First-principles data

Q: What does vdW-DF3-opt2 give for ZrAl2 (space group P6/mmm)?
A: The average DOS within approximately ±0.2 eV of the Fermi level is 0.400 states/eV per atom and the Fermi velocity averaged over the Fermi surface is 6.186 10⁵ m/s.

Q: What does DFT (PBEsol) give for ordered Sc0.75In0.25N (space group I4/mmm)?
A: The calculated min. direct gap is 0.632 eV.

Q: What does hybrid DFT (HSE06) give for Zn4Rh2La (space group I4/mmm)?
A: The mean atomic volume is 16.5 A^3/atom.

Task: estimate the DFT (r2SCAN) result for Zr3Ru2NiGa3 (space group P-62m).
Answer: average DOS within approximately ±0.2 eV of the Fermi level 0.595 states/eV per atom

Task: estimate the hybrid DFT (HSE06) result for Ga3Y6Mg2Si (space group I4mm) (biaxial ε_∥ = -1.6%, (001) plane).
Answer: mean atomic volume 23.6 A^3/atom

Q: What does DFT-LDA give for CsCl-type cesium iodide (space group Pm-3m) (remark: without LO-TO splitting)?
A: The highest phonon wavenumber at q = 0 (without LO–TO splitting) is 68 1/cm.
Experimentally, it has a highest zone-centre phonon of 63.71 cm⁻¹ (measured phonon dispersion).

Task: estimate the PBEsol+DMFT result for ZnCoHf (space group Cmcm).
Answer: largest local d moment surviving at long times in the paramagnet 0.085 Bohr magnetons, largest instantaneous d-shell magnetic moment 1.396 Bohr magnetons and quasiparticle mass renormalisation 1.163

Q: What does r2SCAN+D3(BJ) give for ordered GaSe0.5S0.5 (space group R3m) (uniaxial [1-100] strain of +1%)?
A: The E_strain is 0.734 meV/atom and the uniaxial stress (tension positive) is 1.018 GPa.

Task: estimate the hybrid DFT (HSE06) result for TlHHfF6 (space group P1) (remark: without LO-TO splitting).
Answer: highest phonon wavenumber at q = 0 (without LO–TO splitting) 1767 1/cm

Q: What does DFT (r2SCAN) give for Sr3STe2 (space group P-3m1) (using the Ba3STe2 cell parameters)?
A: The mean nearest-neighbor separation is 3.393 Å and the Sr-site bond length averaged over the 6 nearest neighbours is 3.424 Å.

Task: estimate the DFT (PBEsol) result for LaRu2GeP (space group I4mm) (-1% biaxial strain in the (001) plane).
Answer: lowest zone-center optical phonon frequency (negative if imaginary) 118.9 1/cm

Q: What does hybrid DFT (HSE06) give for Y3La (space group P-6m2)?
A: The E_form is 0.01 eV per atom.

Q: What does DFT (PBEsol) give for CoNiAgIr (space group Pmm2) (+1% uniaxial strain along [010]) (remark: without LO-TO splitting)?
A: The highest phonon wavenumber at q = 0 (without LO–TO splitting) is 251 1/cm.

Q: What does r2SCAN+D3(BJ) give for As4Te3SeCl4 (space group P1)?
A: The direction-averaged hole mass m_h (harmonic mean) is 0.516 mₑ, the modulus of rigidity (Hill average) is 7.59 GPa, the E_Hill is 19.94 GPa, the highest zone-center phonon frequency of the computed cell is 252.5 1/cm and the polycrystalline Poisson's ratio ν (Hill average) is 0.314.

Q: What does PBEsol+DMFT give for ordered W0.4Mo0.6C (space group P-6m2)?
A: The largest local d moment surviving at long times in the paramagnet is 0.072 Bohr magnetons, the largest instantaneous d-shell magnetic moment is 1.704 Bohr magnetons and the quasiparticle mass renormalisation is 1.037.

Q: What does DFT-LDA give for gold monobromide (space group I41/amd) (using the AuCl cell parameters)?
A: The calculated E_g is 1.13 eV.

Q: What does BEEF-vdW give for CoTaGe (space group P4/nmm)?
A: The average DOS within approximately ±0.2 eV of the Fermi level is 0.438 states/eV per atom.

Q: What does DFT (PBEsol) give for Hg4ZnMgSe4Te2 (space group Cm) (P = 2 GPa)?
A: The calculated E_g is 0.00 eV.

Task: estimate the HSE06+D3(BJ) result for NbOFBr2 (space group C2).
Answer: lowest zone-center optical phonon frequency (negative if imaginary) 49.19 1/cm

Task: estimate the PET-MAD-S 1.6 (machine-learned potential) result for TiOs2Sn (space group Fm-3m).
Answer: bulk elastic modulus 228 GPa

Q: What does optB86b-vdW give for B4As3P (space group Cm)?
A: The E_form is -0.10 eV per atom.

Task: estimate the PET-OMat-S (machine-learned potential) result for SnGe3 (space group P-4m2).
Answer: mean atomic volume 27.0 A^3/atom

Task: estimate the vdW-DF3-opt1 result for HfSeH2 (space group R-3m).
Answer: mean atomic volume 12.6 A^3/atom

Task: estimate the MACE-MPA-0 (machine-learned potential) result for EuFeCoP2 (space group I-4m2).
Answer: mean atomic volume 14.8 A^3/atom

Task: estimate the MACE-MPA-0 (machine-learned potential) result for HfTiNbGa (space group P4mm).
Answer: bulk elastic modulus 128 GPa

Task: estimate the DFT (PBEsol) result for zinc-blende gallium antimonide (P = 1.5 GPa).
Answer: mean atomic volume 27.8 A^3/atom

Task: estimate the DFT (PBEsol) result for CdHfN2 (space group R-3m) (-1.6% biaxial strain in the (0001) plane).
Answer: mean atomic volume 12.2 A^3/atom

Task: estimate the r2SCAN+rVV10 result for Pb3SnO6 (space group R-3).
Answer: mean atomic volume 14.2 A^3/atom

Q: What does DFT (PBEsol) give for RuZr2N3 (space group P-3m1) (using the Zr2NbN3 cell parameters)?
A: The ρ × λ parallel to the c axis is 10.16 10⁻¹⁶ Ω m².

Q: What does TPSS give for GaAlPdRu (space group Pmmm)?
A: The mean atomic volume is 13.8 A^3/atom.

Task: estimate the rVV10 result for CuAu-type copper gallium disulfide (remark: without LO-TO splitting).
Answer: highest phonon wavenumber at q = 0 (without LO–TO splitting) 319 1/cm
Experimentally, CuGaS2 (chalcopyrite, I-42d) has a highest zone-centre phonon of 372 cm⁻¹ (Raman spectroscopy).

Q: What does DFT-LDA give for GaAlAsSb (space group Pmm2)?
A: The E_form is -0.24 eV per atom.